Computed values

formula	space group	system	functional	remark	result	experimental value
monoclinic Ag₂CdSiSe₂S₂	C2, monoclinic	-	r²SCAN+rVV10	-	average volume per atom 23.4 Å³ per atom	-
hexagonal Ba₂Zn₆Si₃	P6̄2m, hexagonal	nitrogen interstitial	DFT (r2SCAN)	-	binding energy of a single interstitial N atom 0.95 eV; effective volume of one added nitrogen atom 16.6 Å^3; Δμ_tot of the cell upon incorporation of a single N atom 0.00 Bohr magnetons	-
orthorhombic PrLuO₃	Pnma, orthorhombic	-	hybrid DFT (HSE06)	4f levels left out	calculated E_g 6.17 eV	-
cubic GeF₃	Fm3̄m, cubic	-	DFT (r2SCAN)	-	average volume per atom 16.3 Å³ per atom	-
orthorhombic Fe₃NiP₂	Pmc2₁, orthorhombic	-	DFT (r2SCAN)	-	shear modulus of elasticity 98 GPa; E-modulus 256 GPa	-
orthorhombic Sc₂Mg	Cmcm, orthorhombic	-	DFT (PBEsol)	-	compression modulus 52 GPa	-
orthorhombic Hf₃Cu₄Ga₄	Immm, orthorhombic	-	DFT (r2SCAN)	-	E_form -0.41 eV atom⁻¹	-
triclinic LuGa₂₄Al₇N₃₂	P1, triclinic	-	r²SCANh	-	calculated band gap in the presence of spin-orbit coupling 3.61 eV; D_calc 5.75 g cm⁻³; energy above the lowest-energy combination of other phases 25 meV/atom	-
Ba4Sn11RuO16	P1	-	HSEsol	-	E_form -1.65 eV atom⁻¹	-
monoclinic Sc₄TaN₅	C2/m, monoclinic	-	r²SCAN+rVV10	-	D_calc 6.50 g cm⁻³; energy above the lowest-energy combination of other phases 23 meV/atom; cohesive energy E_c 7.04 eV atom⁻¹; N(E_F) 0.19 per eV per atom	-
ilmenite-type MgTiO₃	-	ion: Cu, by: interstitial, directions: 1	HSE06 (on a learned potential's structures, which DFT didn't relax again where its forces were small, with any size correction from that potential's own relaxations, and in HSE06's lattice)	-	HSE06 diffusion barrier for interstitial copper along the most favourable path 1.752 eV	-
HgBeSe2	I-42d	-	hybrid DFT (HSE06)	-	E_form -0.60 eV atom⁻¹	-
Ba8BiRh7F40	P-1	(001) surface	DFT (r2SCAN)	may be polar	surface energy σ 0.65 J/m^2	-
monoclinic Na₂MnO₃	C2/m, monoclinic	neutral vacancy on the manganese sublattice, at the Mn-rich extreme	r²SCAN+U	-	energy of formation 9.99 eV	-
monoclinic Pb₃(PO₄)₂	C2/c, monoclinic	element: O, hole: whole	r²SCAN, with a whole hole	-	position of the first maximum in the first derivative of the full-core-hole O K-edge XAS spectrum 532.8 eV; photon energy of the first O K-edge NEXAFS peak (FCH) 534.0 eV; X-ray absorption cross section at the first maximum of the oxygen K edge in the full-core-hole approximation 0.782 Mb; photon energy of the most intense O 1s NEXAFS resonance with a full core hole 537.2 eV	-
MgAuCd2	I4/mmm	-	DFT (r2SCAN)	-	shear modulus of elasticity 15 GPa; E-modulus 42 GPa	-
tetragonal Ba₃U₂N₆	I4/mmm, tetragonal	-	DFT (r2SCAN)	with most of the surface rearranged	contribution of {001} to the surface area of the equilibrium crystal shape (ECS) 14.8 %	-
orthorhombic In₃PS₃	Pmn2₁, orthorhombic	-	hybrid DFT (HSE06)	-	calculated E_g 1.78 eV	-
Y2In	P63/mmc	-	DFT (r2SCAN)	-	shear modulus of elasticity 30 GPa; E-modulus 77 GPa	-
RbAu2Bi4	P42/mnm	(101) surface	r²SCAN+rVV10	-	work function φ 3.34 eV	-
cubic TmRh₃B	Pm3̄m, cubic	-	DFT (r2SCAN)	4f moments left out; the magnetic order is undecided	magnetic moment per atom 0.09 μ_B/atom	saturation moment per atom = 1.16 μB (polycrystal, magnetization at 2 K in 120 kOe)
hexagonal Mn₃Fe₂Si₃(0001) surface	P6₃/mcm, hexagonal	-	DFT (r2SCAN)	-	hydrogen adsorption energy calculated with the r²SCAN functional -0.75 eV; sulfur adsorption energy calculated with the r²SCAN functional -1.84 eV; r2SCAN adsorption energy of H relative to that of S 1.09 eV	-
tetragonal Fe₃Co₂(112) surface	I4/mmm, tetragonal	-	DFT (r2SCAN)	-	surface energy σ 2.88 J/m^2	-
Ba4Bi2O	I4mm	(110) surface	HSE06, as a correction to r²SCAN+rVV10	a learned potential puts a cut that couldn't be used 0.07 J/m² lower	HSE06 ionization potential of the most stable surface 2.35 eV; HSE06 electron affinity 1.28 eV	-
triclinic AgGa₇Si₈O₂₈(1̄11) surface	P1, triclinic	-	DFT (r2SCAN)	may be polar	surface energy σ 1.16 J/m^2	-
tetragonal Be₂SnSiAs₄	I4̄, tetragonal	-	r²SCAN+rVV10	-	average volume per atom 20.4 Å³ per atom	-
TiVN	P4/nmm	-	DFT (r2SCAN)	-	lowest principal value of ρ_e-ph at room temperature from the r2SCAN functional 14.09 μΩ-cm; ratio of the largest to the smallest principal resistivity calculated with r2SCAN 1.54; Ziman resistivity ρ_e-ph at T = 77 K (r²SCAN) 0.97 μΩ-cm; phonon-limited (1/ρ)(dρ/dT) at room temperature from r2SCAN 0.452 % per K; Drude relaxation time at room temperature (r2SCAN) 13.2 fs; intraband plasma energy at the r2SCAN level 4.81 eV	-
rhombohedral Mg₃NiO₄	R3̄m, rhombohedral	neutral vacancy on the nickel sublattice, at the Ni-rich extreme	r²SCAN+U	-	energy of formation 4.50 eV	-
monoclinic Pd₆AgHg₅	P2/m, monoclinic	-	DFT (r2SCAN)	-	magnetic moment per atom 0.00 μ_B/atom	-
cubic Nb₃Al₂C(110) surface	P4₁32, cubic	-	RPBE	-	E_ads(H) from RPBE -0.85 eV	-
triclinic ScGa₂₄Al₇N₃₂	P1, triclinic	-	r²SCANh	-	calculated E_g 3.67 eV	-
Cu2BeSiTe4	I-42m	(211) surface	DFT (r2SCAN)	-	surface energy σ 0.41 J/m^2	-